Simulation summary

compound & space group & case & method & remark & result & experimental value \\
\hline
Cu2Se3 & Cmcm & - & vdW-DF-cx & - & density of electronic states g(E) within roughly 0.2 eV on either side of the Fermi level 0.507 states/eV per atom & - \\
Al2BAs3 & Imm2 & +0.75% shear strain between [001] and [100] & TASK & - & calculated direct band gap 1.795 eV & - \\
Hg5MgS6 & R32 & - & PBE0 & - & calculated direct band gap 1.687 eV & - \\
ordered Cd0.2Hg0.4Zn0.4S & R3m & - & HSE06 & - & calculated direct band gap 1.255 eV; harmonic mean of the directional hole effective masses 0.368 m0 & - \\
Ir7Ga & Fm-3m & - & HSE06 & - & Hill-averaged shear modulus GH 209.0 GPa; VRH Young's modulus 524.6 GPa; C11 573.8 GPa; C12 248.9 GPa; C44 247.4 GPa; Poisson's ratio (Hill) 0.255 & - \\
C10H4I2N4S4 & P21/c & - & rVV10 & - & mean first-shell distance ⟨R⟩ for the I site 2.107 Å & - \\
Cd5IrFe4 & P4/mmm & - & GGA-PBEsol & - & crystal density 10.47 g/cm³; average nearest-neighbour interatomic distance 2.715 Å; a 3.278 Å; c-axis length 14.43 Å; mean first-shell distance ⟨R⟩ for the Cd site 2.889 Å & - \\
BaZnCdGa2 & Imm2 & on the lattice of BaZnInGa2 & HSE06 & - & density of electronic states g(E) within roughly 0.2 eV on either side of the Fermi level 0.359 states/eV per atom; Hill-averaged shear modulus GH 31.73 GPa; VRH Young's modulus 76.80 GPa; Poisson's ratio (Hill) 0.210; polycrystalline longitudinal sound velocity 3.717 km/s; vt (polycrystal) 2.252 km/s & - \\
InMo3O9 & P6mm & - & GGA-PBEsol & - & net magnetization 0.0 Bohr magnetons per atom & - \\
Zn3Cd3S2Se4 & P3m1 & - & SevenNet-0 (machine-learned potential) & - & Hill-averaged shear modulus GH 15.81 GPa; VRH Young's modulus 43.02 GPa; C11 71.04 GPa; C12 42.10 GPa; C13 36.47 GPa; C33 91.11 GPa & - \\
MoCs3O3H3 & R3 & -1% uniaxial strain along [1-100] & GGA-PBEsol & - & effective mass of electrons 1.08 m0 & - \\
ZnHg5S4TeSe & Pm & - & GGA-PBEsol & - & formation energy from the elements -0.2 eV atom⁻¹ & - \\
Gd2CN2O2 & P-3m1 & -0.75% biaxial strain in the (0001) plane & PBEsol+SOC & - & harmonic mean of the directional hole effective masses 2.643 m0; largest atomic spin magnetic moment 6.737 μB; maximum magnitude of the site-projected orbital moment 0.015 μB & - \\
SrPbZn2O2S2 & P3m1 & -1.2% uniaxial strain along [11-20] & HSE06 & - & calculated direct band gap 3.391 eV; median optical transition energy 7.040 eV & - \\
Sn4CuPd2Co & P3m1 & - & PET-OMat-S (machine-learned potential) & - & C44 53.75 GPa; Poisson's ratio (Hill) 0.368; polycrystalline longitudinal sound velocity 3.961 km/s; vt (polycrystal) 1.811 km/s; elastic-constant Debye temperature TD 226.1 K & - \\
Hf3Ta3Si4 & Amm2 & - & optB88-vdW & doubtful: it includes the strain energy of another functional's geometry & formation energy from the elements -0.7 eV atom⁻¹ & - \\
PbGe3 & P-4m2 & -1% biaxial strain in the (110) plane & PET-OMat-S (machine-learned potential) & - & cell volume per atom 28 Å^3/atom & - \\
Cd7S3SeTe3 & R3m & - & r²SCAN & - & cell volume per atom 24 Å^3/atom & - \\
In2Cu4Ca3 & C2/m & - & r²SCAN & - & formation energy from the elements -0.2 eV atom⁻¹ & - \\
PbMg2H6 & P-31m & - & PET-MAD-S 1.6 (machine-learned potential) & - & cell volume per atom 13 Å^3/atom & - \\
molysite (FeCl3) & R-3 & - & rVV10 & not the ground state & cell volume per atom 23 Å^3/atom & volume 23.04 Å³/atom (diffraction) \\
C7H4F2Se & P21/m & at 1 GPa & HSE06+D3 & - & softest optical mode frequency at q = 0 (negative if unstable) 19.48 1/cm & - \\
D03 AlCu3 & - & -0.5% uniaxial strain along [111] & SCAN & - & density of electronic states g(E) within roughly 0.2 eV on either side of the Fermi level 0.254 states/eV per atom; mean Fermi speed 12.24 10⁵ m/s & - \\
half-Heusler BiPdEr & - & - & MS-B86bl & - & formation energy from the elements -1.0 eV atom⁻¹ & - \\
MnCu3Zn4 & P4/mmm & +1.5% biaxial strain in the (100) plane & PBEsol+DMFT & - & calculated band gap 0.0 eV & - \\
famatinite-type In3GaAs4 & I-42m & - & PET-OMat-S (machine-learned potential) & - & formation energy from the elements -0.3 eV atom⁻¹ & - \\
Ni5Fe3Mn2 & P4/mmm & - & GGA-PBEsol & - & bulk elastic modulus 204 GPa & - \\
V2MnBaK2O8 & P-3m1 & - & EV93 & - & effective mass of electrons 1.88 m0 & - \\
ordered In0.5Sc0.5N & Pmc21 & - & GGA-PBEsol & - & bulk elastic modulus 139 GPa & - \\
BiAgSe2 & R3m & - & LDA & - & formation energy from the elements 0.0 eV atom⁻¹ & BiAgSe2 (P-3m1): formation enthalpy -94.1 kJ/mol (298 K, EMF) \\
Fe2Pt2PdNi & P4mm & - & r²SCAN & - & density of electronic states g(E) within roughly 0.2 eV on either side of the Fermi level 0.867 states/eV per atom; spin polarization P close to the Fermi level -65.64 %; largest atomic spin magnetic moment 3.170 μB & - \\
CoLi4N2 & Immm & - & HSE06 & - & elastic-constant Debye temperature TD 512.9 K & - \\